Formula, Symmetry, Functional, Remark, Energy of formation [eV per atom], lab value
orthorhombic AgCNS, Pnnm, LDA, doubtful: it includes the strain energy of another functional's geometry, 0.3, AgCNS (C2/c): formation enthalpy 0.228 eV/atom (298 K)